Formula	Space group	Case	Theory	Volume [Å³ per atom]	measured
Sc₂TiAlC	P4/mmm	-	r²SCAN	16.9	-
F	Fmmm	at 2 GPa	LDA	10.7	-
TaPt₂Ni	I4̄m2	-	PET-OMat-S (machine-learned potential)	14.8	-
NiCuGa	Amm2	-	HSE06	14.3	-
Mo2C	P-3m1	-	PBEsol	12.3	-
Cs₂NaIrCl₆	Fm3̄m	+1.6% uniaxial strain along [110]	vdW-DF3-opt2	26.9	-
CaCdGe	P4/nmm	-	HISS+SOC	23.9	-
Sc₃RuAg₂	P4/mmm	-	PBEsol	18.1	-
AgPbBrCl₂	Pm	-	HSE06	34.5	-
Ni₂PdCu₃P₆	R3̄	-	AM05	13.6	-
Cu₅Sn	C2/m	-	N12	13.3	-
CaMgAu2Ga	I-4m2	-	PBEsol	20.8	-
Na₃SeH	Pm3̄m	-	rSCAN	18.2	-
WMo₂S₂Se₄	Cm	+2.4% uniaxial strain along [010]	GFN1-xTB (tight binding)	18.9	-
InGa₄As₂Sb₃	Imm2	-	PBEsol	27.2	-
Zr₂V₂CN₃	Cmmm	-	LDA	10.3	-
Hf6NiGe2	P-62m	-0.5% uniaxial strain along [0001]	r²SCAN	18.9	-
MgAl₂S₄	R3̄m	-	rev-vdW-DF2	20.6	MgAl2S4 (Pnma): volume = 19.10 Å³/atom (diffraction)
BaGaBO₃F₂	P6₃/m	-	PBEsol	12.2	volume = 12.54 Å³/atom (diffraction)
AlN	Fm3̄m	-1.2% biaxial strain in the (001) plane	PBEsol	8.2	unstrained AlN (P63mc): volume = 10.43 Å³/atom (diffraction)
Ti₂NbSi₂	P4/mbm	-1.5% uniaxial strain along [110]	PET-OMat-S (machine-learned potential)	15.5	-
C2INO	P-1	-	r2SCAN+D3(BJ)	21.2	-
Mg₅Pd	P6̄2m	-	PBEsol	19.2	-
YSi₂TaO₈	I4̄m2	-	PET-OMAD-S (machine-learned potential)	11.0	-
Na₃MnH₆	R3̄	-1.2% biaxial strain in the (11-20) plane	r2SCAN+rVV10	10.3	-
Zr₄CdGa	I422	+2% uniaxial strain along [110]	r²SCAN	21.5	-
RuAl	P4/mmm	-	PET-OMat-S (machine-learned potential)	13.6	RuAl (Pm-3m): volume = 13.39 Å³/atom (diffraction)
CaPd₂Zn₂	I4/mmm	-	vdW-DF2	20.9	-
Sc₂AsS	C2/m	-	HSE06	19.0	-
BaGeSi	P6̄m2	-	PBEsol	25.8	-
Zr₅MoN₆	P3̄m1	-	r2SCAN+rVV10	11.6	-
Cs2HgSe	Fm-3m	-	WC	37.7	-